Calculated properties

- tetragonal W3GeSi2 (space group P4/mmm, tetragonal): PBEsol computed band gap E_g 0.0 eV
- tetragonal HfZrRuZn (space group I4/mmm, tetragonal): PBEsol elastic constant C44 67.49 GPa, VRH Poisson's ratio 0.319, polycrystalline longitudinal elastic wave velocity v_l 4.769 km s⁻¹, polycrystalline shear wave velocity 2.459 km s⁻¹, elastic Debye temperature θ_D 317.6 K
- tetragonal ZrNb3C2N2 (space group P4/mmm, tetragonal): PBEsol volume per atom 11 Å^3/atom
- Hf2Ga (space group I4/mmm): PBEsol (remark: without LO-TO splitting) ω_max(Γ) 172 cm^-1
- monoclinic Hf2TiS4Se2 (space group Cm, monoclinic): LDA volume per atom 21 Å^3/atom
- hexagonal LiO (space group P-62m, hexagonal), at 6 GPa: HSE06 computed direct band gap 5.146 eV; vs experiment: LiO (P63/mmc) at ambient pressure: optical gap 3.0 eV (powder, 295 K, UV/Vis diffuse reflectance)
- Ag2CdZrS4 (space group I-42m), -1% biaxial strain in the (100) plane: r2SCAN (remark: without LO-TO splitting) ω_max(Γ) 363 cm^-1
- monoclinic SnAs (space group C2/m, monoclinic): r2SCAN+D3(BJ) computed band gap E_g 0.3 eV
- tetragonal Y2SbO2 (space group I4/mmm, tetragonal): optB88-vdW density of states within about 0.2 eV of the Fermi energy 0.139 states/eV per atom
- InAl2GaAsSb3 (space group Pm): revPBE0 computed direct band gap 1.521 eV
- trigonal Mo2SSe2Te (space group P3m1, trigonal): LDA computed band gap E_g 0.0 eV
- orthorhombic LiAgCu (space group Imm2, orthorhombic): r2SCAN electron-phonon mass enhancement parameter λ 0.244, average distance an electron travels between collisions at 300 K 20.97 nm
- chalcopyrite AgAlS2, +2.4% biaxial strain in the (110) plane, other dimensions held: HSE06 computed direct band gap 3.042 eV, energy relative to the unstrained structure 10.88 meV atom⁻¹, mean in-plane stress (negative in compression) 3.275 GPa; vs experiment: unstrained AgAlS2 (I-42d): band gap 3.13 eV (single crystal, room-temperature gap)
- PbGeS2Se2 (space group C2/m): rVV10 D_calc 5.886 g/cm³, mean nearest-neighbor separation 2.755 Å, cell length a 7.070 Å, lattice constant b 3.944 Å, length of lattice vector c 10.24 Å, β angle of the conventional unit cell 97.18 degrees
- In4Al2As3Sb3 (space group P3m1): PET-MAD-S 1.6 (machine-learned potential) modulus of rigidity (Hill average) 25.10 GPa, modulus of elasticity (Hill average) 64.87 GPa, elastic constant C11 85.92 GPa, elastic constant C12 33.81 GPa, elastic constant C13 31.10 GPa, elastic constant C33 105.2 GPa
- hexagonal BN (space group P-6m2, hexagonal): HSE06 computed direct band gap 5.861 eV; vs experiment: BN (hexagonal (h-BN), P63/mmc): smallest direct gap 6.45 eV (film, doped, 300 K, photocurrent excitation spectroscopy)